compound; space group; theory; bulk modulus B_0 [GPa]; measured
GeLiTe2; P-1, #2; DFT-r2SCAN; 19; -
Eu2LiZn; P4/mmm, #123; r2SCAN+rVV10; 23; -
Cs2F4OTe; Cmcm, #63; r2SCAN+rVV10; 26; -
Mg2RuZn3; R-3m, #166; DFT-r2SCAN; 102; -
C3F13IrO3Sb2; P-1, #2; r2SCAN+rVV10; 12; -
Hf3NZr; Cm, #8; DFT-r2SCAN; 137; -
Ba3Ge2S7; P2_1/c, #14; r2SCAN+rVV10; 38; -
Bi4Ge5O18Rh; P1, #1; DFT-r2SCAN; 55; -
CaFeLaO6Sn; Pc, #7; DFT-r2SCAN; 171; -
Co3Si7Y3; Amm2, #38; DFT-r2SCAN; 133; -
In2O7V2; C2/m, #12; r2SCAN+rVV10; 151; -
CaFe2O4 (calcium ferrite); Cmcm, #63; r2SCAN+U; 178; CaFe2O4 (Pnma): bulk modulus = 181 GPa (synchrotron powder diffraction in a diamond anvil cell)
As2CoNi; P-3m1, #164; DFT-PBEsol; 170; -
La2Pb5; Cmmm, #65; r2SCAN+rVV10; 55; -
CaCu4P2; P4_2/mnm, #136; DFT-r2SCAN; 115; -
HfN5Zr4; R-3m, #166; DFT-r2SCAN; 261; -